[r²SCAN] LaPtIn6 (P4/mmm): interband ε2 (3 eV) = 16, interband ε2 (5 eV) = 5.4
[r²SCAN] W3NiIr4 (I4/mmm): volume = 14.3 Å³/atom
[r²SCAN] Zr4CuSnC2 (P-6m2): reflectance (450 nm) = 46 %, reflectance (550 nm) = 51 %, reflectance (633 nm) = 44 %, reflectance (650 nm) = 43 %
[r2SCAN+rVV10] La8SiSe4S3 (R-3m): plasma frequency = 3.32 eV, rms Fermi velocity = 5.16 ×10⁵ m/s, resistivity times mean free path = 24.4 ×10⁻¹⁶ Ω m², lowest plasma frequency = 2.78 eV, highest plasma frequency = 3.57 eV, resistivity times mean free path along best axis = 21.4 ×10⁻¹⁶ Ω m²
[r²SCAN] BaIrF6 (R-3): other spins edge below the valence band top = 0.29 eV, other spins edge above the conduction band bottom = 2.73 eV
[r2SCAN+U] CeScO3 (Pnma): electrons per atom (filled shells, Ce 5d) = 1.2, band centre from the valence band top (filled shells, Ce 5d) = -4.71 eV, electrons per atom (filled shells, Ce 4f) = 1.2, band centre from the valence band top (filled shells, Ce 4f) = -0.37 eV, electrons per atom (filled shells, Sc 3d) = 1.2, band centre from the valence band top (filled shells, Sc 3d) = -4.69 eV
[r2SCAN with spin–orbit coupling] Ca2B2O5 (P21/c): r2SCAN gap with the coupling = 5.37 eV
[r²SCAN] Mg5Zr3 (P4/mmm): colour CIELAB (L*) = 92, colour CIELAB (a*) = 0.00, colour CIELAB (b*) = 4, colour CIELAB (C*) = 4
[r2SCAN shifted to the HSE06 gap] SrAl2Si2O8 (C2/c): refractive index at long wavelengths = 1.56, electronic permittivity = 2.44, refractive index at 589 nm = 1.57, birefringence at long wavelengths = 0.016, birefringence at 589 nm = 0.016, Abbe number = 75; vs experiment: refractive index = 1.5741 (at 589 nm, least principal value, immersion)
[HSE06] YAgTe2O8 (I-4): computed band gap = 2.10 eV
[r²SCAN] NdCu4Ag (F-43m): absorption of a small sphere in water (400 to 700 nm) = 19 μm²/μm³, absorption of a small sphere in water (700 to 1350 nm) = 7.3 μm²/μm³
[r2SCAN+rVV10] Cs2Ca3Br8 (C2/m): mean electron effective mass = 0.44 m_e